Calculated properties

Calculations on orthorhombic Cd₃Hg₂Se₄Te (Imm2, No. 44) with MACE-MPA-0 (machine-learned potential) yield a mean atomic volume of 31.8 Å^3/atom.
Calculations on monoclinic BiSe₂ (C2/m, No. 12) with rev-vdW-DF2 yield a mean atomic volume of 27.7 Å^3/atom.
With r²SCAN, we obtain for tetragonal BiClSe₂Zn₄ (I4/mmm, No. 139) a mean atomic volume of 20.5 Å^3/atom.
Calculations on trigonal Al₃HfRh₈ (P3m1, No. 156) with r²SCAN yield a mean atomic volume of 15.3 Å^3/atom.
With rVV10, we obtain for monoclinic Ge₆H₁₄O₅ (C2, No. 5) (at 3 GPa) a mean atomic volume of 10.7 Å^3/atom.
With rev-vdW-DF2, we obtain for orthorhombic Br₅ClO₆Os₃ (Fmm2, No. 42) a mean atomic volume of 20.6 Å^3/atom.
With r2SCAN+D3(BJ), we obtain for C2H5N3O3 (Cc) (at 2 GPa) a mean atomic volume of 7.5 Å^3/atom. In experiments on C2H5N3O3 (Cc) at ambient pressure, the volume is 8.42 Å³/atom (77 K, diffraction).
Calculations on monoclinic Ag₅ClSe₂ (C2/m, No. 12) (ε_biax = +2.4% in the (001) plane) with PBEsol (remark: doubtful: it relaxed to a cell whose proportions differ from the given one's by over 8%) yield a mean atomic volume of 20.4 Å^3/atom.